Simulation summary

Crystal  Symmetry  System  measured  Method  Remark  Result
NaSbF6  Fm-3m  -  -  PBE0@PBE  -  calculated band gap E_g 8.2 eV
sinoite (disilicon dinitride oxide)  -  ε_biax = -1.2% in the (010) plane  -  HSE06@PBE  -  calculated minimum vertical band gap 6.720 eV
ordered Cd₀.₂₅Zn₀.₇₅S₀.₇₅Se₀.₂₅  Pm  ε_biax = +0.5% in the (001) plane  -  GLLB-SC  -  calculated band gap E_g 2.9 eV
ruthenium dioxide  P4₂/mnm  ε_biax = +1.2% in the (001) plane  unstrained RuO2 (P42/mnm): volume 10.46 Å³/atom (diffraction)  PBEsol  -  V/N 10 Å^3/atom
scandium aluminate  R32  at 4 GPa  ScAlO3 (Pnma) at ambient pressure: volume 9.30 Å³/atom (293 K, diffraction)  MACE-MPA-0 (machine-learned potential)  -  V/N 10 Å^3/atom
Cs₂AuAlI₆  P4/mmm  -  -  PBEsol  -  calculated band gap E_g 0.0 eV
Mg₄N  Pm-3m  -  -  PBE  -  enthalpy of formation -0.2 eV per atom
calcium fluoride  Pnma  -  -  vdW-DF  -  frequency of the lowest Γ-point optical mode (negative values denote imaginary frequencies) 86.43 1/cm
MgSnO₂  Pmm2  -  -  PBE+D3(BJ)  -  crystallographic density D_x 4.475 g/cm3; avg. NN distance r_NN 2.052 Å; cell parameter a 5.507 Å; b-axis length 5.512 Å; cell parameter along the c axis 8.559 Å; mean distance d_avg of the 4 nearest atoms from the Mg site 1.999 Å
Nb₃W₂Mo₂  Fmm2  +2.25% biaxial (001) strain at constant perpendicular cell length  -  LDA  -  electronic density of states near the Fermi level (within about 0.2 eV) 0.705 states/eV per atom
Na₄CTe₆O  P-62m  -  -  SevenNet-0 (machine-learned potential)  doubtful: it relaxed to a cell whose proportions differ from the given one's by over 8%  V/N 29 Å^3/atom
Mo₃Fe₃Ge₂  Pmmm  under uniaxial strain of -4.5% in the [100] direction, other dimensions fixed  -  PBE  -  electronic density of states near the Fermi level (within about 0.2 eV) 0.835 states/eV per atom; spin polarization ratio near the Fermi energy -33.46 %; largest local magnetic moment (spin contribution) 2.200 μ_B; energy relative to the unstrained structure 20.64 meV per atom; uniaxial stress (+ tensile, − compressive) -10.80 GPa
Cd₆S₄SeTe  P3m1  -  -  PET-MAD-S 1.6 (machine-learned potential)  -  V/N 27 Å^3/atom
MoCrBi₄  C2  [001] axis strained uniaxially by +2%  -  PBEsol  -  cell parameter a 12.45 Å; b-axis length 6.714 Å; cell parameter along the c axis 9.577 Å; crystallographic density D_x 10.68 g/cm3; avg. NN distance r_NN 2.794 Å; shortest Mo–X distance (X in the first shell) 2.777 Å
VNCl  Cmmm  at 6 GPa  -  optB86b-vdW  -  magnetic moment per atom 0.2 μ_B/atom
Ta₃Nb₄C₇  C2/m  same cell size and shape as Ta₃Nb₄N₇  -  PBE  -  electronic density of states near the Fermi level (within about 0.4 eV) 0.328 states/eV per atom